DFT results

When ZnHfAs2 in R-3m is calculated with r2SCAN (remark: without LO-TO splitting), the highest zone-center phonon is 204 cm-1.
We ran PBEsol on aluminum phosphate in I$\bar{4}$ (remark: without LO-TO splitting) and found that its highest zone-center phonon is 1093 cm-1.
We ran HISS on BeCdSeTe in Pmm2 ((100) plane strained biaxially by +0.5%) (remark: without LO-TO splitting) and found that its highest zone-center phonon is 474 cm-1.
We ran MACE-MPA-0+D3(BJ) (machine-learned potential) on InAlTe$_3$ in P2$_1$/m (remark: without LO-TO splitting) and found that its highest zone-center phonon is 354 cm-1.
When HgZnTe$_2$ in I$\bar{4}$2d (P = 3 GPa) is calculated with Stillinger-Weber (force field) (remark: without LO-TO splitting), the highest zone-center phonon is 278 cm-1.
When Sc$_6$Al$_2$NO in Fm$\bar{3}$m is calculated with HSEsol (remark: without LO-TO splitting), the highest zone-center phonon is 546 cm-1.
When Zr$_2$Ti$_3$Ir in R$\bar{3}$m is calculated with MACE-MPA-0 (machine-learned potential) (remark: without LO-TO splitting), the highest zone-center phonon is 214 cm-1.
We ran MACE-MPA-0+D3(BJ) (machine-learned potential) on In$_2$AlBAs$_4$ in Amm2 (remark: without LO-TO splitting) and found that its highest zone-center phonon is 401 cm-1.
When MgZn$_3$Ge$_4$As$_8$ in P1 is calculated with PET-OMat-S (machine-learned potential) (remark: without LO-TO splitting), the highest zone-center phonon is 302 cm-1.
Measurements on unstrained PdSe2 (orthorhombic puckered pentagonal layered, Pbca) find a highest zone-centre phonon of 271.5 cm⁻¹ (300 K, Raman). We ran LDA on palladium diselenide in P2$_1$/c ((001) plane strained biaxially by +1%) (remark: without LO-TO splitting) and found that its highest zone-center phonon is 236 cm-1.
We ran PBEsol on SrLa$_2$O$_2$F$_4$ in I4/mmm (remark: without LO-TO splitting) and found that its highest zone-center phonon is 551 cm-1.
When Sr2AlNbO6 in I4/m is calculated with optPBE-vdW (remark: doubtful; without LO-TO splitting), the highest zone-center phonon is 812 cm-1.